Calculated properties

DFT (PBEsol) run on monoclinic Mg4Se3Te in Cm, biaxially strained by +1.5% in the (001) plane finished: longest distance from Mg to its first shell of neighbours = 2.767 Å, strain normal to the (001) plane = -1.736 %
r2SCAN meta-GGA run on MgEr in Pm-3m (remark: doubtful) finished: volume = 27.2 Å³/atom; vs experimental value: volume = 26.49 Å³/atom (diffraction)
DFT (PBE) run on cristobalite-type BAsO4 in I-4, uniaxially strained by +3% along [110] finished: volume = 12.3 Å³/atom; vs experimental value: unstrained BAsO4 (I-4): volume = 11.26 Å³/atom (diffraction)
DFT-LDA run on hexagonal B2NP in P-6m2 (remark: doubtful) finished: shear modulus (Hill average) = 50.18 GPa, Young's modulus (Hill average) = 128.0 GPa, elastic constant C11 = 480.4 GPa, elastic constant C12 = 222.9 GPa, elastic constant C13 = 1.23 GPa, elastic constant C33 = 32.18 GPa
PBE0 run on ScAl3O6 in R3, -1.5% biaxial strain in the (0001) plane finished: theoretical smallest direct gap = 8.275 eV
SevenNet-l3i5 (machine-learned potential) run on Co2PtSi6 in Immm (remark: without LO-TO splitting) finished: highest zone-center phonon frequency = 370 cm-1
AM05 run on orthorhombic In4Ga2As3Sb3 in Amm2, at 3 gigapascals finished: density of states within about 0.4 eV of the Fermi level = 0.301 states/eV per atom
r2SCAN meta-GGA run on L12 TiPt3, biaxially strained by -1.2% in the (001) plane finished: lowest optical phonon at the zone centre (negative if imaginary) = 95.13 cm⁻¹